1. tetragonal ordered Si0.5Ge0.5 (I-4m2, #119), [110] axis strained uniaxially by +3%: GW (G0W0@PBE) calculated direct gap Eg,dir 0.829 eV
2. PbSiC2 (P63mc), on the lattice of SnSiC2: DFT (LDA) calculated direct gap Eg,dir 1.218 eV
3. Si (C2/m), +1.6% biaxial strain in the (001) plane, other dimensions held: GFN1-xTB (tight binding) calculated direct gap Eg,dir 0.389 eV; vs experimental value: Si (Fd-3m): smallest direct gap 3.29 eV (at 300 K, by electroreflectance, on a single crystal)
4. Sc2O3 (R-3c): DFT (LDA) calculated direct gap Eg,dir 4.191 eV; vs experimental value: Sc2O3 (Ia-3): band gap 6.0 eV (approximate)
5. monoclinic BiSbSeTe2 (P21/m, #11), biaxial ε∥ = +2.4%, (010) plane: HSE06+D3(BJ) calculated direct gap Eg,dir 0.635 eV
6. orthorhombic ordered In0.5Al0.5P0.5As0.5 (Pmm2, #25): GW (G0W0@PBE) calculated direct gap Eg,dir 1.824 eV
7. MoSe2, nanosheet: HSE06@PBE calculated direct gap Eg,dir 1.892 eV
8. tetragonal ScTaO4 (P-4m2, #115): GW (G0W0@PBE) calculated direct gap Eg,dir 4.355 eV
9. rhombohedral MgSiO3 (R32, #155): DFT-PBEsol calculated direct gap Eg,dir 5.280 eV; vs experimental value: MgSiO3 (enstatite, Pbca): band gap 8.8 eV (300 K, normal-incidence specular reflectance)
10. rhombohedral KBe2BO3F2 (R32, #155): GW (G0W0@PBE) calculated direct gap Eg,dir 9.270 eV; vs experimental value: optical gap 9.7 eV (7 K, lowest)
11. tetragonal Na3NbO8 (I-42m, #121), biaxial ε∥ = +1%, (001) plane: DFT-PBE calculated direct gap Eg,dir 2.787 eV
12. monoclinic ordered Zr0.25Ti0.75O2 (Cm, #8): DFT-PBE calculated direct gap Eg,dir 2.657 eV